DFT results

At the DFT-HSE06 level, Cu3AsSe4 [P-43m] shows an E$_f$ of -0.22 eV/atom. When Cu3AsSe4 (I-42m) is measured, the formation enthalpy is -150 kJ/mol (at 298 K, by electromotive force measurements).
At the DFT-PBEsol level, a (11-20)-oriented film of YbHg$_2$ (about 10 Å thick, with Ag for the outermost Hg) shows a work function Φ of 3.74 eV.
According to DFT-PBEsol, a $\mathrm{v_{Ga}}^{0}$ center (8-fold site) in Mg$_4$LaGa$_3$ [No. 123] (32-atom cell, from the pure elements) (remark: doubtful) has a defect formation energy of 1.17 eV.
At the PBEsol+DMFT level, a (0001)-oriented film of TaNb$_2$Co$_9$ (about 12 Å thick (on the ordered crystal's own axes), with Ir for the outermost Co) shows a maximum dynamically screened moment of a d shell in the paramagnetic state of 0.279 μB, a largest instantaneous d-shell magnetic moment of 1.735 μB and a mass enhancement factor of 1.378.
At the DFT-PBEsol level, a (001) slab of SbVO$_4$ [No. 14] (5.2 Å film) (remark: not the ground state) shows an ionization potential of 6.37 eV.
According to vdW-DF-C09, a (100) slab of BaCoO$_3$ [No. 63] (5.7 Å film) (remark: doubtful: it includes the strain energy of another functional's geometry) has a surface energy per unit area of 0.84 J/m2.
At the DFT-HSE06 level, ordered Ba$_{0.5}$Sr$_{0.25}$Ca$_{0.25}$S [No. 65] shows an E$_f$ of -2.23 eV/atom.
According to DFT-HSE06, Ge substituting for Ti in Ti2C [Fd-3m] (1 in 32) has a D(E) averaged from about 0.4 eV below to about 0.4 eV above E$_F$ of 0.355 states/eV per atom.